DFT results

When BiNiO3 (P-1) is measured, the ordered moment is 1.76 μB (for Ni, 5 K, neutron powder diffraction). According to r2SCAN+U, bismuth nickelate (space group #62) has a maximum on-site magnetic moment of 1.68 μ_B, a magnetisation μ_0M of 0.00 T and an energy of the lowest non-ferromagnetic order relative to the ferromagnetic state of -14.4 meV per magnetic atom.

At the r2SCAN+U level, LiNi2O4 (space group #212) shows a maximum on-site magnetic moment of 1.67 μ_B, a magnetisation μ_0M of 0.00 T and an energy of the lowest non-ferromagnetic order relative to the ferromagnetic state of -2 meV per magnetic atom.

At the r2SCAN level, Rb3Te (space group #62) (remark: the magnetic order is undecided) shows a maximum on-site magnetic moment of 0.06 μ_B, a magnetisation μ_0M of 0.04 T and an unsigned degree of spin polarisation at E_F of 48 %.

At the r2SCAN+U level, Bi2FeTa3O12 (space group #7) shows a maximum on-site magnetic moment of 3.97 μ_B, a magnetisation μ_0M of 0.00 T and an energy of the lowest non-ferromagnetic order relative to the ferromagnetic state of -6 meV per magnetic atom.

According to r2SCAN+U, Li3CrF6 (space group #14) (remark: the magnetic order is undecided) has a maximum on-site magnetic moment of 2.40 μ_B, a magnetisation μ_0M of 0.36 T and an energy of the lowest non-ferromagnetic order relative to the ferromagnetic state of 0.0 meV per magnetic atom.

At the r2SCAN+U level, Na2MgCrO4 (space group #7) shows a maximum on-site magnetic moment of 1.54 μ_B, a magnetisation μ_0M of 0.22 T and an energy of the lowest non-ferromagnetic order relative to the ferromagnetic state of 1 meV per magnetic atom.

At the r2SCAN+U level, Sr2HoMoO6 (space group P21/c) (remark: 4f moments left out) shows a maximum on-site magnetic moment of 0.54 μ_B, a magnetisation μ_0M of 0.08 T and an energy of the lowest non-ferromagnetic order relative to the ferromagnetic state of 1 meV per magnetic atom.

According to r2SCAN, CsMoBr4 (space group #160) has a maximum on-site magnetic moment of 2.07 μ_B and a magnetisation μ_0M of 0.00 T.

Experiment gives GdNiO3 (Pnma) a saturation moment per atom of 1.5 μB (powder, in a saturating field, 2 K, magnetization to 14 T). At the r2SCAN level, perovskite gadolinium nickelate (space group #62) (remark: the magnetic order is undecided) shows a maximum on-site magnetic moment of 6.86 μ_B, a magnetisation μ_0M of 1.74 T, an unsigned degree of spin polarisation at E_F of 100 % and an energy of the lowest non-ferromagnetic order relative to the ferromagnetic state of 1 meV per magnetic atom.

At the r2SCANh level, Ta2V4O9 (space group #158) shows a maximum on-site magnetic moment of 2.10 μ_B, a magnetisation μ_0M of 0.00 T and an energy of the lowest non-ferromagnetic order relative to the ferromagnetic state of -173 meV per magnetic atom.

According to r2SCAN+rVV10, Co2AlRh3S8 (space group #166) has a maximum on-site magnetic moment of 2.17 μ_B, a magnetisation μ_0M of 0.00 T and an energy of the lowest non-ferromagnetic order relative to the ferromagnetic state of -64 meV per magnetic atom.

At the r2SCAN level, Co2AlSi2 (space group #116) shows a maximum on-site magnetic moment of 0.55 μ_B, a magnetisation μ_0M of 0.18 T, an unsigned degree of spin polarisation at E_F of 29 % and an energy of the lowest non-ferromagnetic order relative to the ferromagnetic state of 13 meV per magnetic atom.